First-principles data

At the r²SCAN level, orthorhombic Th<sub>2</sub>BeSi in Amm2 shows a shear modulus of elasticity of 47 GPa and a Young's modulus of elasticity of 116 GPa.
At the r2SCAN+U level, monoclinic KCoPO<sub>4</sub>·H<sub>2</sub>O in Pc shows a shear modulus of elasticity of 26 GPa and a Young's modulus of elasticity of 67 GPa.
At the r²SCAN level, tetragonal Sc<sub>2</sub>WOs<sub>4</sub>IrB<sub>2</sub> in P4/mbm shows a shear modulus of elasticity of 150 GPa and a Young's modulus of elasticity of 384 GPa.
At the r²SCAN level, half-Heusler ZrRuSb shows a shear modulus of elasticity of 49 GPa and a Young's modulus of elasticity of 133 GPa.
According to r2SCAN+U, monoclinic bismuth nickel manganese oxide in C2/c has a shear modulus of elasticity of 71 GPa and a Young's modulus of elasticity of 182 GPa.
According to r2SCAN+U, ludwigite (Mg<sub>2</sub>FeO<sub>2</sub>(BO<sub>3</sub>)) has a shear modulus of elasticity of 89 GPa and a Young's modulus of elasticity of 228 GPa.
At the r²SCAN level, tetragonal CaBi<sub>2</sub>O<sub>6</sub> in P4<sub>2</sub>/mnm shows a shear modulus of elasticity of 58 GPa and a Young's modulus of elasticity of 150 GPa.
According to r2SCAN+U, triclinic CuMn<sub>2</sub>O<sub>3</sub> in P-1 has a shear modulus of elasticity of 37 GPa and a Young's modulus of elasticity of 102 GPa.
Experiment gives Mn2SiO4 (Pnma) a shear modulus of 54.6 GPa (ultrasonic resonance). According to r²SCAN, orthorhombic manganese orthosilicate in Fddd has a shear modulus of elasticity of 54 GPa and a Young's modulus of elasticity of 142 GPa.
According to r²SCAN, SrN in C2/m has a shear modulus of elasticity of 29 GPa and a Young's modulus of elasticity of 74 GPa.
Experiment gives AlPO4 (α-quartz type, P3121) a shear modulus of 33.02 GPa (298 K, Hill average from single-crystal constants, ultrasonic pulse). At the r²SCAN level, rhombohedral aluminum phosphate in R3m shows a shear modulus of elasticity of 9 GPa and a Young's modulus of elasticity of 27 GPa.
According to r²SCAN, orthorhombic Fe<sub>3</sub>Co<sub>2</sub>Rh<sub>3</sub> in Cmmm has a shear modulus of elasticity of 65 GPa and a Young's modulus of elasticity of 177 GPa.
According to r²SCAN, monoclinic Co<sub>2</sub>Al<sub>9</sub> in P2<sub>1</sub>/c has a shear modulus of elasticity of 83 GPa and a Young's modulus of elasticity of 200 GPa.
According to r²SCAN, tetragonal Ba<sub>4</sub>Be<sub>4</sub>Si<sub>19</sub> in P4<sub>2</sub>mc has a shear modulus of elasticity of 62 GPa and a Young's modulus of elasticity of 145 GPa.
According to r2SCAN+U+rVV10, triclinic BaFe<sub>2</sub>O<sub>3</sub>(OH)<sub>2</sub>·7H<sub>2</sub>O in P-1 has a shear modulus of elasticity of 9 GPa and a Young's modulus of elasticity of 24 GPa.
At the r²SCAN level, Cm2ZrO5 in C2/c shows a shear modulus of elasticity of 61 GPa and a Young's modulus of elasticity of 161 GPa.
According to r²SCAN, trigonal Fe<sub>6</sub>CoRhPt in P-3m1 has a shear modulus of elasticity of 87 GPa and a Young's modulus of elasticity of 228 GPa.
According to r²SCAN, cubic ScBe<sub>4</sub>Al in F-43m has a shear modulus of elasticity of 42.7 GPa and a Young's modulus of elasticity of 113 GPa.
According to r²SCAN, tetragonal Ti<sub>5</sub>VNi<sub>4</sub> in P4/m has a shear modulus of elasticity of 56.1 GPa and a Young's modulus of elasticity of 150 GPa.
According to r2SCAN+rVV10, Fr4SnTe4 in P-43m has a shear modulus of elasticity of 5 GPa and a Young's modulus of elasticity of 13 GPa.
According to r²SCAN, ZrFe3Si2 in P6/mmm has a shear modulus of elasticity of 100 GPa and a Young's modulus of elasticity of 247 GPa.
According to r²SCAN, Li₂FeCuAs₂ in R3m has a shear modulus of elasticity of 35 GPa and a Young's modulus of elasticity of 89 GPa.
At the r2SCAN+U level, orthorhombic sodium cuprate(III) in Cmcm shows a shear modulus of elasticity of 26 GPa and a Young's modulus of elasticity of 68 GPa.
According to r²SCAN, tetragonal Be<sub>5</sub>NiO<sub>4</sub> in P-4m2 has a shear modulus of elasticity of 110 GPa and a Young's modulus of elasticity of 277 GPa.
At the r²SCAN level, Li3MgTi6V2N12 in P-1 shows a shear modulus of elasticity of 167 GPa and a Young's modulus of elasticity of 398 GPa.
At the r²SCAN level, orthorhombic Mo<sub>4</sub>NH<sub>2</sub> in Pbam shows a shear modulus of elasticity of 148 GPa and a Young's modulus of elasticity of 379 GPa.
According to GGA-PBEsol, tetragonal TiVAl<sub>4</sub> in I4<sub>1</sub>md has a shear modulus of elasticity of 84 GPa and a Young's modulus of elasticity of 206 GPa.
At the r²SCAN level, rhombohedral Fe<sub>5</sub>AlGeSi<sub>3</sub> in R3m shows a shear modulus of elasticity of 143 GPa and a Young's modulus of elasticity of 359 GPa.
At the r²SCAN level, tetragonal ZrTcO<sub>4</sub> in I4<sub>1</sub>md shows a shear modulus of elasticity of 92 GPa and a Young's modulus of elasticity of 242 GPa.
According to r2SCAN+U, NiSb2O6 in P42/mnm has a shear modulus of elasticity of 103 GPa and a Young's modulus of elasticity of 263 GPa.
At the r²SCAN level, Sc2MnFeRu2 in Ama2 shows a shear modulus of elasticity of 48 GPa and a Young's modulus of elasticity of 129 GPa.
According to r²SCAN, hexagonal NaCrTe<sub>2</sub> in P6<sub>3</sub>/mmc has a shear modulus of elasticity of 19 GPa and a Young's modulus of elasticity of 48 GPa.